Computed values

Calculations on TiO$_2$(B) in C2/m, #12 (-0.75% isotropic strain within the (100) plane) with rigid-ion Morse (force field) (remark: doubtful: it relaxed to a cell whose proportions differ from the given one's by over 8%) yield an average volume per atom of 12.2 Å³ per atom. When unstrained TiO2 (P42/mnm) is measured, the volume is 10.38 Å³/atom (diffraction).
Calculations on intermetallic TiCo$_2$Al in P4/mmm, #123 (under uniaxial strain of -3% in the [001] direction) with DFT-PBEsol yield an average volume per atom of 11.8 Å³ per atom.
With PET-OMAD-S (machine-learned potential), we obtain for ordered Cd$_{0.5}$Zn$_{0.5}$SnO$_3$ in R3, #146 (-2.4% isotropic strain within the (0001) plane) an average volume per atom of 11.9 Å³ per atom.
Calculations on NiCuAl2 in P4/mmm (+2.4% biaxial strain in the (001) plane) with MACE-MPA-0 (machine-learned potential) yield an average volume per atom of 12.6 Å³ per atom.
With DFT-PBEsol, we obtain for PbBr$_2$ (lead bromide) in P4$_2$/mnm, #136 (+0.5% isotropic strain within the (001) plane) an average volume per atom of 37.5 Å³ per atom. In the lab, unstrained PbBr2 (Pnma) shows a volume of 30.34 Å³/atom (diffraction).
With optB88-vdW, we obtain for ordered PbS$_{0.5}$Se$_{0.5}$ in Pmmn, #59 (under 1.5 GPa pressure) an average volume per atom of 28.7 Å³ per atom.
With PET-OMAD-S (machine-learned potential), we obtain for stannite Cu$_2$CdGeSe$_4$ in I-42m, #121 (-1.2% isotropic strain within the (001) plane) an average volume per atom of 22.4 Å³ per atom.
Calculations on ordered Sn$_{0.75}$Si$_{0.25}$O$_2$ in R-3, #148 with MACE-MPA-0 (machine-learned potential) yield an average volume per atom of 10.4 Å³ per atom.
With MACE-MPA-0+D3(BJ) (machine-learned potential), we obtain for Yb$_2$SO in P4/mmm, #123 (+2% isotropic strain within the (001) plane) an average volume per atom of 18.0 Å³ per atom.
Calculations on ordered Sn$_{0.5}$Si$_{0.5}$O$_2$ in Pmn2$_1$, #31 (-2.4% isotropic strain within the (001) plane) with rigid-ion Morse (force field) yield an average volume per atom of 9.9 Å³ per atom.
With DFT-PBE, we obtain for ordered Mg$_{0.4}$Cd$_{0.2}$Zn$_{0.4}$O in R3m, #160 an average volume per atom of 13.2 Å³ per atom.
With MACE-MPA-0+D3(BJ) (machine-learned potential), we obtain for LiOH in P4/nmm an average volume per atom of 8.9 Å³ per atom. In the lab, LiOH (P4/nmm) shows a volume of 9.08 Å³/atom (diffraction).